Computed values

DFT (PBEsol) run on willemite-II trisilicon tetranitride finished: a-axis lattice constant = 6.457 angstrom, ρ_calc = 3.462 g/cm^3, average distance from each atom to its closest neighbor = 1.748 angstrom, minimum pair distance r_min around Si sites = 1.748 angstrom [observed: Si3N4 (phase not stated): density 3.18 g/cm³ (whiskers)]
DFT (PBE) run on IrPtGeSi (Pm, #6) finished: a-axis lattice constant = 5.569 angstrom, unit-cell edge length b = 3.637 angstrom, c-axis lattice parameter = 6.173 angstrom, ρ_calc = 12.96 g/cm^3, average distance from each atom to its closest neighbor = 2.455 angstrom, conventional-cell β = 90.25 degrees
DFT (PBE) run on CuAu-ordered InGaP2 (P-4m2) finished: a-axis lattice constant = 4.042 angstrom, c-axis lattice parameter = 5.763 angstrom, ρ_calc = 4.347 g/cm^3, average distance from each atom to its closest neighbor = 2.449 angstrom, shortest bond length from P to its first coordination sphere = 2.415 angstrom, maximum first-shell P–neighbour separation r_max = 2.553 angstrom
DFT-LDA run on GeSb2S4 (I-4m2), at 4 GPa finished: a-axis lattice constant = 5.295 angstrom, c-axis lattice parameter = 10.41 angstrom, ρ_calc = 5.055 g/cm^3, average distance from each atom to its closest neighbor = 2.608 angstrom, avg. 1NN shell distance (S site) = 2.642 angstrom
DFT (PBE) run on platinum tantalum silicide (Pt2TaSi) (Pmc2_1, #26), uniaxial [001] strain of -0.75% finished: a-axis lattice constant = 4.499 angstrom, unit-cell edge length b = 5.075 angstrom, c-axis lattice parameter = 5.565 angstrom, ρ_calc = 15.66 g/cm^3, average distance from each atom to its closest neighbor = 2.535 angstrom, shortest bond length from Pt to its first coordination sphere = 2.460 angstrom
DFT-LDA run on NbW2C2N (P3m1, #156) finished: a-axis lattice constant = 2.902 angstrom, c-axis lattice parameter = 8.499 angstrom, ρ_calc = 13.35 g/cm^3, average distance from each atom to its closest neighbor = 2.173 angstrom, shortest bond length from N to its first coordination sphere = 2.162 angstrom, maximum first-shell N–neighbour separation r_max = 2.244 angstrom
rev-vdW-DF2 run on Sn5C4Ge (R3m, #160), -1.5% biaxial strain parallel to (0001) finished: a-axis lattice constant = 3.615 angstrom, c-axis lattice parameter = 47.87 angstrom, ρ_calc = 6.566 g/cm^3, average distance from each atom to its closest neighbor = 2.244 angstrom, shortest bond length from Ge to its first coordination sphere = 2.594 angstrom, maximum first-shell Ge–neighbour separation r_max = 2.706 angstrom
DFT (PBE) run on Hf-Fe-Ga compound Hf6Fe7Ga16 (I4/mmm, #139) finished: a-axis lattice constant = 8.609 angstrom, c-axis lattice parameter = 12.01 angstrom
rev-vdW-DF2 run on FeS (P63/mmc) finished: a-axis lattice constant = 3.320 angstrom, c-axis lattice parameter = 5.080 angstrom, ρ_calc = 6.019 g/cm^3, average distance from each atom to its closest neighbor = 2.300 angstrom, minimum pair distance r_min around Fe sites = 2.300 angstrom [observed: FeS (P-62c): density 4.84 g/cm³ (given as specific gravity)]
DFT (PBE) run on lanthanum oxytelluride (I4/mmm, #139) finished: a-axis lattice constant = 4.136 angstrom, c-axis lattice parameter = 13.19 angstrom, ρ_calc = 6.436 g/cm^3, average distance from each atom to its closest neighbor = 2.632 angstrom, shortest bond length from Te to its first coordination sphere = 3.601 angstrom, maximum first-shell Te–neighbour separation r_max = 4.496 angstrom [observed: a = 4.113, c = 13.08 Å (diffraction)]
DFT (PBEsol) run on Fe-Ni compound Fe2Ni3 (R-3m, #166) finished: a-axis lattice constant = 2.467 angstrom, c-axis lattice parameter = 30.49 angstrom, ρ_calc = 8.922 g/cm^3, average distance from each atom to its closest neighbor = 2.457 angstrom, shortest bond length from Ni to its first coordination sphere = 2.455 angstrom, maximum first-shell Ni–neighbour separation r_max = 2.469 angstrom
DFT (PBE) run on Mn-Fe-Sn compound Mn5FeSn2 (Amm2, #38), +1.2% biaxial strain parallel to (010) finished: a-axis lattice constant = 4.353 angstrom, unit-cell edge length b = 5.406 angstrom, c-axis lattice parameter = 9.529 angstrom, ρ_calc = 8.413 g/cm^3, average distance from each atom to its closest neighbor = 2.516 angstrom, shortest bond length from Fe to its first coordination sphere = 2.442 angstrom